| formula | space group | system | measured | method | remark | result |
|---|---|---|---|---|---|---|
| NaCl-type strontium monoselenide | - | - | volume 30.23 Å³/atom (diffraction) | r²SCAN+D3(BJ) | - | volume 30 Å³ per atom |
| CdInAlO4 (cadmium indium aluminum oxide) | R3m, rhombohedral | (11-20)-oriented surface, film thickness 5.0 Å | - | GGA-PBE | - | electron affinity 4.7 eV |
| ordered Ta0.5Nb0.5N | P-6m2, hexagonal | neutral v_Ta defect, 36-atom supercell, elemental reference states | - | LDA | - | formation energy 3.9 eV |
| Mg2Ga3AlO8 (magnesium gallium aluminum oxide) | Cm, monoclinic | neutral v_Ga defect (4-fold site), 28-atom supercell, elemental reference states | - | GGA-PBE | - | formation energy 8.5 eV |
| columbium | - | (110)-oriented surface, film thickness 6.9 Å | Nb (Im-3m): mean surface energy 2.1 J/m² (high temperature, near melting point) | GGA-PBE | doubtful: it includes the strain energy of another functional's geometry | surface energy 2.0 J/m² |
| HfZrSe2Te2 | Pm, monoclinic | sheet, 1 monolayer | - | PBE+D3(BJ) | doubtful: the k-mesh, or the interpolation on it, may be too coarse | density of states within about 0.2 eV of the Fermi level 0.201 states/eV per atom |
| dicalcium cuprate | Immm, orthorhombic | - | - | revPBE | - | density of states within about 0.2 eV of the Fermi level 0.116 states/eV per atom |
| rock-salt SrS | Fm-3m | (001) surface, 8.9 Å film | bulk SrS (Fm-3m): band gap 4.1 eV | GGA-PBE | - | calculated band gap 2.5 eV |
| TiAsI | P3m1 | sheet, 2 layers | - | HSEsol | - | calculated smallest direct gap 0.751 eV |
| ordered Hf0.25Ti0.75 | Imm2, orthorhombic | - | - | PET-MAD-S 1.6 (machine-learned potential) | - | energy of mixing from Hf and Ti in the P63/mmc structure 38.88 meV/atom |
| MgCdZn2S4 (magnesium cadmium zinc sulfide) | P3m1, trigonal | (11-20)-oriented surface, film thickness 9.8 Å | - | PBE+D3(BJ) | - | ionization potential 6.0 eV |
| N-phase sodium metaniobate | - | (11-20)-oriented surface, film thickness 10.8 Å | - | GGA-PBE | doubtful: it includes the strain energy of another functional's geometry | surface energy 0.8 J/m² |
| AlIn5N6 (aluminum indium nitride) | P31m, trigonal | - | - | HSE06+D3(BJ) | doubtful: it includes the strain energy of another functional's geometry | energy of mixing from AlN and InN in the P63mc structure 16.64 meV/atom |
| MgGePAs | R3m | - | - | GGA-PBEsol | - | lattice constant a 4.018 Å; lattice constant c 20.32 Å; density 3.557 g/cm³; mean distance to the nearest neighbour 2.423 Å; shortest distance between two atoms 2.349 Å |
| intermetallic Mn3Sn | - | (0001) film, approximately 8 Å thick, with Ni on the outermost Mn sites | - | r²SCAN | - | calculated band gap 0.0 eV |
| B2 ZnAg | - | neutral v_Ag defect, 32-site supercell, μ_Ag at the Ag-rich limit | - | GGA-PBE | - | formation energy 0.5 eV |